DFT results

V₂GeSn (R3m); GGA-PBEsol; computed bandgap energy: 0.00 eV
BC8 C; SCC-DFTB (tight binding); computed minimum direct band gap: 4.232 eV; vs observed: C (Fd-3m): smallest direct gap = 7.3 eV (ultraviolet reflectance with Kramers-Kronig analysis)